- cubic Sr3ZnO4 [Pm-3m, No. 221]: DFT (PBEsol) calculated Eg 0.00 eV
- rhombohedral GeBi2Te4 [R3m, No. 160], R3m chemical order, 20% hetero-pairs: HSE06 hybrid DFT calculated Eg 0.57 eV; vs observed: GeBi2Te4 (R-3m): band gap 0.2 eV
- tetragonal tricesium hexafluoroaluminate [I4/mmm, No. 139]: r²SCAN0 calculated Eg 8.86 eV
- tetragonal ordered Hf0.8Zr0.2Mn [P4/mmm, No. 123]: DFT (PBEsol) (remark: doubtful: the cell isn't fully relaxed) calculated Eg 0.00 eV
- rhombohedral Ge2S3H2 [R-3, No. 148], under biaxial strain of -0.75% in the (0001) plane: MN12-SX calculated Eg 3.18 eV
- hexagonal SnSSe [P6_3mc, No. 186]: rev-vdW-DF2 calculated Eg 0.55 eV; vs observed: SnSSe (alloy, P-3m1): band gap 1.59 eV (nanostructure, diffuse reflectance)
- monoclinic In2Ga2GeO8 [C2/m, No. 12], under biaxial strain of -2% in the (001) plane: HSE06@PBE calculated Eg 3.50 eV
- trigonal Ga4AlBN6 [P3m1, No. 156]: r2SCAN meta-GGA calculated Eg 2.69 eV
- Zr3TiSb4 [P-6m2], P-6m2 order with 50% unlike pairs: mBEEF calculated Eg 0.00 eV
- ZrSnSSe3 [Cm], +0.8% biaxial strain in the (100) plane: v2-sregTM calculated Eg 0.00 eV
- monoclinic C5H8O3S2 [P2_1/c, No. 14]: r²SCAN-L calculated Eg 3.08 eV
- orthorhombic Zr3AlN [Cmcm, No. 63], +2% axial strain in the [010] direction: r2SCAN meta-GGA calculated Eg 0.00 eV
- trigonal Zn3Se2Te [P31m, No. 157]: HSE06 hybrid DFT calculated Eg 1.94 eV
- monoclinic Na5BiO5 [C2/m, No. 12]: HSE06 hybrid DFT calculated Eg 2.42 eV
- Hf4CN2 [P1], P1 order with 25% unlike pairs: HSE06 hybrid DFT calculated Eg 0.00 eV
- orthorhombic Sr3GeO [Pnma, No. 62]: DFT (PBEsol) calculated Eg 0.30 eV